Computed values

NbWTe₅ (P2₁/m, monoclinic) by rev-vdW-DF2 => enthalpy of formation -0.20 eV/atom
WIrCoCu (F-43m) by r²SCAN (remark: doubtful) => net magnetization 0.30 μ_B/atom
Rb₂LiMnH₆ (P3̄m1, trigonal) by r2SCAN+rVV10 => net magnetization 0.20 μ_B/atom
ZnGeTe2 (P4/mmm) by TASK => DOS near EF (about ±0.2 eV) 0.196 states/eV per atom, Fermi-surface average of vF 6.044 10⁵ m/s
GdNi₂P₂ (I4/mmm, tetragonal) by MVS => net magnetization 1.40 μ_B/atom
titanium monoselenide (TiSe) (Pnma, orthorhombic), uniaxial strain ε = +1.6% along [001] by PET-OMat-S (machine-learned potential) => atomic volume 17.7 Å³/atom [measured: unstrained TiSe (Pnma): volume 17.56 Å³/atom (diffraction)]
MgHf₃Ir₂NiIn₂ (Amm2, orthorhombic) by GGA-PBEsol => minimum optical phonon frequency ω_min at the Γ point (imaginary modes negative) 85.49 cm⁻¹
Zr₃IrCo₂ (P3̄m1, trigonal) by GAM => theoretical bandgap 0.00 eV
ZrSn₂ (P6₄22, hexagonal) by MACE-MPA-0 (machine-learned potential) (remark: without LO-TO splitting) => highest-frequency Γ mode without LO–TO splitting 189 cm⁻¹
Cs₂Rb₂KCuSb₂ (R3̄m, rhombohedral), -1% equibiaxial strain in (101̄0) by HSE => cell length a 6.342 Å, lattice parameter c 28.69 Å, theoretical density 3.938 g/cc, mean nearest-neighbor separation 3.270 Å, shortest K nearest-neighbour distance 3.898 Å, longest K bond length in the first coordination shell 4.364 Å
Hf₃Fe (P4/mmm, tetragonal) by MACE-MPA-0 (machine-learned potential) => atomic volume 18.7 Å³/atom
ordered Mg₀.₅Cd₀.₅B₂ (Fmmm, orthorhombic) by GGA-PBEsol => DOS near EF (about ±0.4 eV) 0.222 states/eV per atom, ΔE vs. Pmmm order 0.950 meV/atom
CH₃SiNO (Pnma, orthorhombic), +2% equibiaxial strain in (001) by CHGNet 0.3.0+D3(BJ) (machine-learned potential) (remark: doubtful: it relaxed to a cell whose proportions differ from the given one's by over 8%) => E(ε) − E(0) 0.541 meV/atom, mean in-plane stress σ∥ (positive = tensile) 0.280 GPa
Ta₂Ir₅RuAl₄ (I4/mmm, tetragonal) by TM => DOS near EF (about ±0.4 eV) 0.388 states/eV per atom
ordered ZrPtSe₂.₅Te₁.₅ (P3m1, trigonal) by DFT-LDA => DOS near EF (about ±0.4 eV) 0.341 states/eV per atom
VRu₇ (Fm3̄m, cubic) by MACE-MPA-0 (machine-learned potential) => minimum optical phonon frequency ω_min at the Γ point (imaginary modes negative) 66.46 cm⁻¹
MgPb3S4 (R-3m) by LAK (remark: doubtful: it includes the strain energy of another functional's geometry) => enthalpy of formation -0.90 eV/atom
GaAl3P4 (Pmm2), -0.75% biaxial strain in the (100) plane by GFN1-xTB (tight binding) => E(ε) − E(0) 0.910 meV/atom, mean in-plane stress σ∥ (positive = tensile) -0.997 GPa
Zr₂WSi₂ (P4/mbm, tetragonal) by HSE => theoretical bandgap 0.00 eV
Hf₂In₂C (R3̄m, rhombohedral), (0001) in-plane biaxial strain of +3%, no out-of-plane cell relaxation by HSE12s => theoretical bandgap 0.00 eV
TaNi₄Al₅ (P4/mmm, tetragonal), (001) in-plane biaxial strain of +1.5%, no out-of-plane cell relaxation by MACE-MPA-0 (machine-learned potential) => E(ε) − E(0) 6.481 meV/atom, mean in-plane stress σ∥ (positive = tensile) 5.192 GPa
WTiCSi (R3m) by r²SCAN => cell length a 3.074 Å, lattice parameter c 19.16 Å, theoretical density 8.636 g/cc, mean nearest-neighbor separation 2.244 Å
β-tetrathiafulvalene (C₆H₄S₄), P = 0.5 GPa by GW (G₀W₀@r2SCAN) => theoretical bandgap 3.49 eV
D019 Fe3Ga (P63/mmc), +2% uniaxial strain along [0001] by CHGNet 0.3.0 (machine-learned potential) => atomic volume 12.2 Å³/atom [measured: unstrained Fe3Ga (Pm-3m): volume 12.45 Å³/atom (diffraction)]
Mn₃WO₆ (R3̄, rhombohedral) by optB88-vdW+U (remark: not the ground state) => maximum spin magnetic moment on a single atom 4.598 μ_B, median optical transition energy 5.585 eV [measured: Mn3WO6 (Ni3TeO6-type, R3): ordered moment 4.4 μB (for Mn, 5 K, neutron powder diffraction)]
ordered ZnSe₀.₂Te₀.₈ (I4̄, tetragonal) by DFT-LDA (remark: doubtful: it includes the strain energy of another functional's geometry) => enthalpy of formation -0.43 eV/atom
lithium gallium selenide (LiGaSe₂) (P4̄m2, tetragonal) by TASK => theoretical bandgap 2.60 eV [measured: LiGaSe2 (Pna21): band gap 3.13 eV (295 K, optical transmittance)]
TiNiCo₆ (P4/mmm, tetragonal), P4/mmm configuration, 67% heteroatomic pairs by PBEsol+DMFT => largest paramagnetic-state d-shell local moment at long times 0.535 μ_B, maximum short-time (τ = 0) d-shell moment 1.612 μ_B, quasiparticle mass enhancement factor m*/mb 1.881
CoPt₂Cu₃ (Pmmm, orthorhombic) by GGA-PBEsol => DOS near EF (about ±0.2 eV) 0.716 states/eV per atom, spin polarization near the Fermi level -47.12 %, polycrystalline shear modulus in the Voigt-Reuss-Hill approximation 80.19 GPa, Young's modulus (Voigt–Reuss–Hill average) 213.7 GPa, maximum spin magnetic moment on a single atom 1.895 μ_B, Poisson's ratio (Voigt–Reuss–Hill average) 0.333
WMo2O8 (P-3m1) by DFT-LDA => DOS near EF (about ±0.4 eV) 0.278 states/eV per atom
Hg₂Cd₄S₃Se₃ (P3m1, trigonal), -0.8% equibiaxial strain in (0001) by r²SCAN => atomic volume 27.1 Å³/atom
C₁₂O₁₂Ru₄S₄ (I4̄3m, cubic), P = 3 GPa by rVV10 => minimum optical phonon frequency ω_min at the Γ point (imaginary modes negative) 79.76 cm⁻¹